Compound & Space group & Case & experimental value & Method & Remark & Result \\
\hline
monoclinic Pt$_{2}$SnSe$_{6}$ & #12 & - & - & r²SCAN+rVV10 & - & lowest zone-centre optic mode frequency (negative when imaginary) 64.23 cm-1 \\
Sn3Ge4C & P3m1 & +2% uniaxial strain along [0001] & - & r2SCAN & doubtful & electronic density of states near the Fermi level (within about 0.2 eV) 0.113 states/eV per atom \\
orthorhombic Mg$_{2}$Eu$_{2}$SiGe & #26 & - & - & PBEsol & - & polycrystalline P-wave velocity 4.316 km/s; transverse acoustic velocity v$_{T}$ in polycrystalline form 2.610 km/s; θ$_{D}$ from elastic constants 301.9 K \\
α-HgS & - & (0001) in-plane biaxial strain of +2% & - & r²SCAN+D3(BJ) & - & strain energy per atom 1.935 meV per atom; mean biaxial stress (tension positive) 0.671 GPa \\
Cu2P & Fm-3m & - & - & HSE06 & doubtful: it includes the strain energy of another functional's geometry & E$_{f}$ -0.1 eV per atom \\
NaCl-type CaSe & - & - & - & optB88-vdW & - & ω$_{max}$(Γ) of the simulation cell 195.4 cm-1 \\
orthorhombic W$_{3}$Ta$_{2}$Nb & #38 & - & - & r2SCAN & - & volume 17 Å^3/atom \\
L10 CoPt & P4/mmm & - & net moment = 1.2 μB/atom & optB88-vdW & - & net magnetization 1.1 μ_B/atom \\
cubic SnSrF$_{6}$ & #225 & - & a = 8.594 Å (ordered ReO3 type, cubic, form listed for 953 K and below) & HSE06 & - & unit-cell parameter a 8.768 Å; mass per unit volume 3.157 g cm⁻³; ⟨d$_{NN}$⟩ 2.024 Å \\
SrMgCu2Zn2 & P-3m1 & - & - & AM05 & - & volume 19 Å^3/atom \\
tetragonal AuCaN & #131 & - & - & PBEsol & - & lowest zone-centre optic mode frequency (negative when imaginary) -222.2 cm-1 \\
orthorhombic TlPS$_{3}$ & #71 & - & volume = 24.65 Å³/atom (diffraction) & SevenNet-0 (machine-learned potential) & doubtful: it relaxed to a cell whose proportions differ from the given one's by over 8% & volume 28 Å^3/atom \\
monoclinic GaBr & #12 & - & - & r²SCAN+D3(BJ) & without LO-TO splitting & ω$_{max}$(Γ) 333 cm-1 \\
tetragonal SnHgCdGeAs$_{4}$ & #82 & - & - & HSE06 & - & volume 27 Å^3/atom \\
trigonal PtRu & #164 & keeping the RuNi lattice & - & r²SCAN+rVV10 & - & electronic density of states near the Fermi level (within about 0.2 eV) 1.025 states/eV per atom; avg. Fermi velocity v$_{F}$ 4.313 10⁵ m/s \\
tetragonal AgCd$_{2}$Fe & #123 & (001) in-plane biaxial strain of +2% & - & HSE06 & - & electronic density of states near the Fermi level (within about 0.2 eV) 0.332 states/eV per atom; near-E$_{F}$ spin polarization -32.85 %; maximum local spin moment 3.401 Bohr magnetons \\
half-Heusler PtMgSb & - & (110) in-plane biaxial strain of +0.5% & - & LAK & - & calculated energy gap 0.0 eV \\
rhombohedral ZnSe & #160 & (0001) in-plane biaxial strain of -2% & unstrained ZnSe (F-43m): band gap = 2.7 eV (bulk) & PBEsol & - & calculated energy gap 1.3 eV \\
orthorhombic Zn$_{3}$CdCsAs$_{3}$ & #25 & - & - & r²SCAN0 & - & calculated E$_{g}$^dir 1.687 eV \\
ZrCu2Ni2Ga & Imm2 & -0.5% biaxial strain in the (001) plane & - & PBEsol & without LO-TO splitting & ω$_{max}$(Γ) 378 cm-1 \\
B2 AlRu & #221 & uniaxial strain ε = -3.6% along [001] & - & PBEsol+DMFT & - & maximum dynamically screened moment of a d shell in the paramagnetic state 0.136 Bohr magnetons; largest instantaneous d-shell moment m$_{inst}$ 1.405 Bohr magnetons; quasiparticle mass enhancement 1.199 \\
cubic CoTaGe & #216 & - & - & HSE06 & - & calculated energy gap 1.8 eV \\
tetragonal Ca$_{4}$AsSbO & #107 & (100) in-plane biaxial strain of +0.8% & - & HSE06 & - & lattice parameter c 16.29 Å; mass per unit volume 3.583 g cm⁻³; ⟨d$_{NN}$⟩ 2.631 Å; d$_{min}$(Sb–first shell) 3.224 Å; distance from Sb to its farthest first-shell neighbor 3.338 Å; (100) out-of-plane strain -0.379 % \\
tetragonal TiMn$_{2}$Mg$_{2}$ & #139 & - & - & PBEsol & doubtful & C$_{13}$ 46.52 GPa; C$_{33}$ 98.98 GPa; C$_{44}$ 64.17 GPa; maximum local spin moment 2.154 Bohr magnetons; ν (Hill average) 0.208; polycrystalline P-wave velocity 5.803 km/s \\